Calculated properties

Q: What does SevenNet-l3i5 (machine-learned potential) give for digallium triselenide [No. 167]?
A: The volume per atom is 22.8 Å³ per atom.
In experiments on Ga2Se3 (Cc), the volume is 24.56 Å³/atom (diffraction).

Q: What does HSE06@PBE give for Ta3NbO10 [Pm]?
A: The computed smallest direct gap is 4.696 eV.

Task: estimate the DFT-PBE result for a sheet of InS.
Answer: valence band maximum below the vacuum level 6.35 eV

Q: What does DFT-PBEsol give for BaIrAgIn2 [No. 107]?
A: The volume per atom is 24.4 Å³ per atom.

Q: What does DFT-r2SCAN give for niobium monophosphide [No. 225]?
A: The density of states N(E) averaged over approximately EF ± 0.2 eV is 0.685 states/eV per atom and the mean Fermi speed is 7.401 10⁵ m/s.

Q: What does DFT-PBEsol give for CuAl5 [P-3m1] (-4.5% uniaxial strain along [0001])?
A: The strain averaged over the two transverse directions is 2.355 %.

Task: estimate the DFT-PBEsol result for PbSrTi2O6 [No. 99] (+1.5% uniaxial strain parallel to [110]).
Answer: ΔE vs. the undeformed cell 2.019 meV atom⁻¹ and uniaxial stress (+ tensile, − compressive) 3.740 GPa

Q: What does DFT-PBEsol give for CsPt2S3 [No. 166]?
A: The volume per atom is 25.3 Å³ per atom.

Q: What does DFT-r2SCAN give for nickel [No. 225]?
A: The volume per atom is 10.5 Å³ per atom.
As measured, it has a volume of 10.94 Å³/atom (293 K, diffraction).

Q: What does DFT-PBE give for CuAlO2 [R3m] (remark: doubtful: it includes the strain energy of another functional's geometry)?
A: The E_form is -1.64 eV/atom.

Q: What does DFT-PBE give for rock-salt TaC [Fm-3m]?
A: The K0 is 326 GPa.
In experiments on it, the bulk modulus is 330 GPa.

Q: What does DFT-PBEsol give for ordered Ge0.75Si0.25 [No. 160]?
A: The lowest zone-centre optic mode frequency (negative when imaginary) is 64.60 1/cm.

Q: What does DFT-PBEsol give for Fe2CoNi [P4mm] (+4.5% uniaxial strain along [110])?
A: The strain averaged over the two transverse directions is -1.038 %.

Q: What does MACE-MPA-0 (machine-learned potential) give for Ta2NbMoC4 [No. 12] (ε_biax = +0.75% in the (100) plane)?
A: The volume per atom is 11.2 Å³ per atom.

Q: What does DFT (LDA) give for WAsBr [No. 187]?
A: The density of states N(E) averaged over approximately EF ± 0.2 eV is 0.766 states/eV per atom.

Task: estimate the DFT (LDA) result for InGa2N3 [P3m1].
Answer: arithmetic mean of the Voigt and Reuss shear moduli 83.13 GPa, E_VRH 215.5 GPa, elastic stiffness coefficient c11 304.8 GPa, elastic stiffness coefficient c12 111.7 GPa and elastic stiffness coefficient c13 96.23 GPa

Q: What does PET-OMat-S (machine-learned potential) give for Pb3SSeTe [No. 107]?
A: The E_form is -0.48 eV/atom.

Q: What does PET-OMAD-S (machine-learned potential) give for titanium monoboride [No. 62] (ε_biax = +1.6% in the (001) plane)?
A: The volume per atom is 10.7 Å³ per atom.
Experiment gives unstrained TiB (Pnma) a volume of 10.67 Å³/atom (diffraction).

Q: What does PET-OMat-S (machine-learned potential) give for EuGaO3 [No. 12] (+0.8% uniaxial strain parallel to [100])?
A: The ΔE vs. the undeformed cell is 0.306 meV atom⁻¹ and the uniaxial stress (+ tensile, − compressive) is 0.834 GPa.

Q: What does PET-OMat-S (machine-learned potential) give for ZrWTi2N4 [No. 164]?
A: The arithmetic mean of the Voigt and Reuss shear moduli is 150.9 GPa, the E_VRH is 380.4 GPa, the elastic stiffness coefficient c11 is 424.6 GPa, the elastic stiffness coefficient c12 is 125.8 GPa, the elastic stiffness coefficient c13 is 194.0 GPa and the elastic stiffness coefficient c33 is 543.3 GPa.

Q: What does BLYP give for L10 PdFe?
A: The density of states N(E) averaged over approximately EF ± 0.2 eV is 0.639 states/eV per atom, the mean Fermi speed is 4.728 10⁵ m/s, the spin polarization P close to the Fermi level is -60.62 % and the largest atomic spin magnetic moment is 2.925 Bohr magnetons.
Experiment gives PdFe (P4/mmm) an ordered moment of 3.01 μB (for Fe, extrapolated from room temperature to 0 K, by neutron diffraction).

Q: What does DFT-PBE give for CaFeP [No. 187]?
A: The cell length a is 3.879 angstrom and the unit-cell edge length c is 4.237 angstrom.

Task: estimate the DFT-r2SCAN result for CaCH2O3Cl [No. 12] (ε_biax = -0.5% in the (001) plane) (remark: doubtful).
Answer: electron effective mass 3.42 m_0

Q: What does DFT-r2SCAN give for an ultrathin sheet of Sb2SeTe2 (in-plane εxx = εyy = +1.2%)?
A: The valence band maximum below the vacuum level is 5.21 eV.

Task: estimate the DFT-PBEsol result for NiAl7 [No. 139] (ε_biax = +1.2% in the (001) plane) (remark: doubtful).
Answer: ΔE vs. the undeformed cell 3.134 meV atom⁻¹

Task: estimate the PET-OMat-S (machine-learned potential) result for PtCu4 [No. 166].
Answer: volume per atom 12.8 Å³ per atom

Q: What does WC give for Cs2RbAgF6 [No. 225]?
A: The E_form is -2.11 eV/atom.

Q: What does DFT (LDA) give for LiLaIn6 [P4/mmm] (+2% uniaxial strain along [110])?
A: The density of states N(E) averaged over approximately EF ± 0.2 eV is 0.493 states/eV per atom.

Q: What does DFT-PBE give for Pb3Mg2S3Se2 [No. 160]?
A: The hole effective mass mh* harmonically averaged over directions is 0.227 m_0.

Task: estimate the DFT-PBEsol result for AgCuAs2S2 [No. 26].
Answer: longest Cu bond length in the first coordination shell 2.411 angstrom

Q: What does PET-OMAD-S (machine-learned potential) give for ordered Cd0.25Zn0.75O [No. 156]?
A: The elastic stiffness coefficient c44 is 24.94 GPa, the isotropic Poisson ratio (VRH) is 0.389, the longitudinal sound velocity vl (polycrystalline) is 5.309 km s⁻¹, the transverse wave speed cT in a polycrystalline solid is 2.266 km s⁻¹ and the Debye temperature (elastic) is 326.1 K.

Task: estimate the optB88-vdW result for ruthenium diboride [No. 59].
Answer: volume per atom 9.1 Å³ per atom
As measured, it has a volume of 8.97 Å³/atom (diffraction).